Simulation summary

We ran revPBE on Ru2MnGe (No. 225) and found that its formation enthalpy is -0.26 eV atom⁻¹.
When Mn2ZnAs2 (No. 164) is calculated with HSE06 hybrid DFT (remark: in its own antiferromagnetic order), the total magnetic moment per atom is 0.00 μB per atom.
We ran r2SCAN meta-GGA on ferruccite (NaBF4) (Cmcm) and found that its E_coh is 4.98 eV atom⁻¹.
We ran MS2 on marcasite ruthenium diphosphide and found that its formation enthalpy is -0.61 eV atom⁻¹.
When yellow-phase cesium lead iodide (at the r2SCAN+rVV10 geometry) is calculated with HSE06 with spin-orbit coupling, the calculated minimum direct band gap is 2.53 eV.
We ran rVV10 on chalcopyrite cadmium tin arsenide (No. 122) and found that its bulk modulus is 47 GPa.
When Na2O2 (P-62m) is calculated with HSEsol, the calculated bandgap energy is 4.03 eV.
When rock salt zirconium carbide (single point on the r2SCAN geometry) is calculated with TASK, the calculated bandgap energy is 0.00 eV.
We ran MS2 on SrIn2As2 (No. 194) and found that its shear modulus of a randomly oriented polycrystal is 31.2 GPa, its aggregate Young's modulus is 77.3 GPa, its ν (polycrystalline) is 0.240, its elastic stiffness coefficient c11 is 93.1 GPa, its elastic stiffness coefficient c12 is 26.4 GPa and its elastic stiffness coefficient c13 is 28.7 GPa.
When Rb2Cu2TiS4 (No. 132) is calculated with vdW-DF2, the a is 5.783 Å and the unit-cell edge length c is 13.523 Å. In experiments on it, a = 5.605, c = 13.154 Å (153 K, X-ray diffraction).
We ran revTPSS on Heusler Ni2TiGa (Fm-3m) and found that its total magnetic moment per atom is 0.00 μB per atom.
When ferroselite (iron diselenide) is calculated with AM05, the elastic stiffness coefficient c33 is 262 GPa, the elastic stiffness coefficient c44 is 76.5 GPa and the elastic stiffness coefficient c66 is 131 GPa.
We ran AM05 on β-gallium(II) sulfide (No. 194) (remark: it relaxed far from the starting structure) and found that its a is 3.579 Å and its unit-cell edge length c is 21.761 Å. Measurements on it find a = 3.585 Å (GaS type).
We ran r2SCAN+D4 on orthorhombic lanthanum indate and found that its a is 5.936 Å, its b lattice parameter is 8.230 Å and its unit-cell edge length c is 5.723 Å. Experimentally, LaInO3 (Pnma) has a = 5.938, b = 8.214, c = 5.723 Å (295 K, X-ray diffraction, on the paper's own axes).
When hcp rhenium is calculated with B3LYP, the a is 2.783 Å and the unit-cell edge length c is 4.488 Å. Experiment gives it a = 2.76, c = 4.458 Å (293 K).
When K3CdB5O10 (No. 14) is calculated with vdW-DF3-opt2, the volume is 13.4 A^3/atom. When it is measured, the volume is 13.75 Å³/atom (296 K, diffraction).